Simulation summary

Ca3SeTe2 [P-6m2, #187] by PET-OMat-S (machine-learned potential) → formation energy -1.7 eV/atom
Ag2CdGeO4 [P-3m1] by PBE+D3 (remark: doubtful: it includes the strain energy of another functional's geometry) → formation energy -0.7 eV/atom
Hf5Ti3N8 [C2/m, #12] by MACE-MPA-0 (machine-learned potential) → formation energy -1.8 eV/atom
ZrSi5C3Ge3 [P3m1, #156] by PET-OMat-S (machine-learned potential) → formation energy 0.1 eV/atom
IrSi (iridium monosilicide) [P63mc, #186] by r2SCAN meta-GGA (remark: doubtful: it includes the strain energy of another functional's geometry) → formation energy -0.2 eV/atom; vs measured: IrSi (Pnma): formation enthalpy = -133.89 kJ/mol
W2SSe3 [P3m1, #156] by DFT-LDA (remark: doubtful: it includes the strain energy of another functional's geometry) → formation energy -0.7 eV/atom
SiPb [I-4m2, #119] by GGA-PBEsol → formation energy 0.5 eV/atom
η-AuSn4 [Ccce, #68] by vdW-DF → formation energy 0.0 eV/atom; vs measured: AuSn4 (phase not stated): formation enthalpy = -9.25 kcal/mol, or -0.0802 eV/atom (298.15 K)
PbTiO3 [Amm2] by MACE-MPA-0 (machine-learned potential) → formation energy -2.5 eV/atom; vs measured: PbTiO3 (P4mm): formation enthalpy = -1194 kJ/mol (298 K, Kubaschewski's thermochemical tables)
WSbI [P-6m2, #187] by DFT-LDA (remark: doubtful: it includes the strain energy of another functional's geometry) → formation energy 0.4 eV/atom
6H-carborundum [P63mc, #186], started as P63mc by r2SCAN meta-GGA → formation energy -0.4 eV/atom; vs measured: formation enthalpy = -65.2 kJ/mol (6H, 298 K)
Y2ScGaN4 [R3m] by PET-OMat-S+D3(BJ) (machine-learned potential) → formation energy -1.5 eV/atom
In3Ga3N4Sb2 [P3m1, #156] by DFT-LDA (remark: doubtful: it includes the strain energy of another functional's geometry) → formation energy -0.2 eV/atom
Ga4AlSb5 [I-4] by GGA-PBE → formation energy -0.2 eV/atom
PbBe3O4 [P-62c] by r2SCAN meta-GGA (remark: doubtful: it includes the strain energy of another functional's geometry) → formation energy -2.5 eV/atom
TiO [Pm-3m] by SevenNet-l3i5 (machine-learned potential) → formation energy -2.4 eV/atom; vs measured: TiO (phase not stated): formation enthalpy = -518.4 kJ/mol (298 K)
Nb3V2N5 [C2/m, #12] by PET-OMat-S (machine-learned potential) (remark: not the ground state) → formation energy -1.0 eV/atom
Ba2In2MnO6 [I4/mmm, #139] by GGA-PBE (remark: doubtful: it includes the strain energy of another functional's geometry) → formation energy -1.9 eV/atom
Fe4N (tetrairon mononitride) [Pm-3m, #221] by GGA-PBE (remark: doubtful: it includes the strain energy of another functional's geometry) → formation energy -0.1 eV/atom; vs measured: formation enthalpy = -2.5 kcal/mol, or -0.0217 eV/atom (298 K)
Sn2HfSiO8 [R3m, #160] by r2SCAN meta-GGA → formation energy -2.3 eV/atom
paraelectric lithium metaniobate by SevenNet-0+D3(BJ) (machine-learned potential) → formation energy -2.5 eV/atom; vs measured: LiNbO3 (hexagonal, R3c): formation enthalpy = -1365.2 kJ/mol (298 K)
MgZn5Te6 [R3] by GGA-PBE (remark: doubtful: it includes the strain energy of another functional's geometry) → formation energy -0.5 eV/atom
WMoO6 [P21, #4] by r2SCAN meta-GGA → formation energy -2.2 eV/atom
Sn2HfTiO6 [I4mm, #107] by GGA-PBEsol → formation energy -2.4 eV/atom